Simulation summary

DFT (r2SCAN) predicts that ZrCrIr6 in P4/mmm (remark: doubtful) has a volume of 14.7 Å³/atom.
DFT (LDA) gives CoFe$_{2}$Ge in F$\bar{4}$3m a Poisson's ratio (Hill average) of 0.348, a longitudinal speed of sound in a polycrystal of 6.232 km/s, a transverse speed of sound in a polycrystal of 3.009 km/s and an elastic Debye temperature of 455.0 K.
hybrid DFT (HSE06) gives ordered BeHg$_{0.5}$Zn$_{0.5}$Te$_{0.5}$Se$_{1.5}$ in Cm (-1.6% biaxial strain in the (001) plane) a theoretical smallest direct gap of 1.507 eV.
MACE-MPA-0+D3(BJ) (machine-learned potential) gives orthorhombic SiSe$_{2}$ (+1.5% biaxial strain in the (001) plane) a volume of 29.4 Å³/atom. When unstrained SiSe2 (Ibam) is measured, the volume is 28.28 Å³/atom (diffraction).